| crystal | symmetry | measured | functional | incompressibility [GPa] |
|---|---|---|---|---|
| antiperovskite InSc3B | - | - | DFT (PBEsol) | 83 |
| hexagonal Al9InNi6Tb2 | P6/mmm | - | r2SCAN meta-GGA | 126 |
| Na5Mn2AlF12 | P-1 | - | r2SCAN+U | 50 |
| hexagonal Li2NaC12 | P6/mmm | - | r2SCAN meta-GGA | 158 |
| cubic Sc2CdO4 | Fd-3m | - | r2SCAN meta-GGA | 156 |
| monoclinic InBiSrBaO6 | P21 | - | r2SCAN meta-GGA | 131 |
| KNaNb2O6 | R3 | KNaNb2O6 (alloy, Amm2): bulk modulus = 127.7 GPa (resonant ultrasound spectroscopy) | r2SCAN meta-GGA | 107 |
| wurtzite beryllium monosulfide | - | BeS (F-43m): bulk modulus = 105 GPa | r2SCAN+rVV10 | 99 |
| monoclinic Nb4Ca2SrNaO12 | Pm | - | r2SCAN meta-GGA | 170 |
| Ba13La2Ti16O48 | R3m | - | r2SCAN meta-GGA | 120 |
| KVTeO6 | Cc | - | r2SCAN+U | 108 |
| Sn2As | P-3m1 | - | r2SCAN+rVV10 | 59 |
| rhombohedral silver metaniobate (AgNbO3) | R3c | - | r2SCAN meta-GGA | 146 |
| rhombohedral TaHfCP | R3m | - | r2SCAN meta-GGA | 224 |
| tetragonal SnRu4TaYGe | P4/mmm | - | r2SCAN meta-GGA | 203 |
| rhombohedral Sc3LiAs2TeS | R3m | - | r2SCAN meta-GGA | 62 |
| monoclinic WMgTbLiN4 | Pc | - | r2SCAN meta-GGA | 86 |
| rhombohedral Sn3As4 | R-3 | - | r2SCAN meta-GGA | 74 |
| monoclinic InVO4 | C2/m | InVO4 (CrVO4-type, Cmcm): bulk modulus = 69 GPa | r2SCAN meta-GGA | 131 |
| triclinic Bi4Pb7Te13 | P-1 | - | r2SCAN+rVV10 | 32 |
| Ca4Tm9H4O8F15 | P63mc | - | r2SCAN meta-GGA | 126 |
| hexagonal BeCa2Si3 | P6/mmm | - | r2SCAN meta-GGA | 70 |
| LaFeF6 | R-3 | - | r2SCAN+U | 89 |
| monoclinic ZrY2N3 | C2/m | - | r2SCAN meta-GGA | 200 |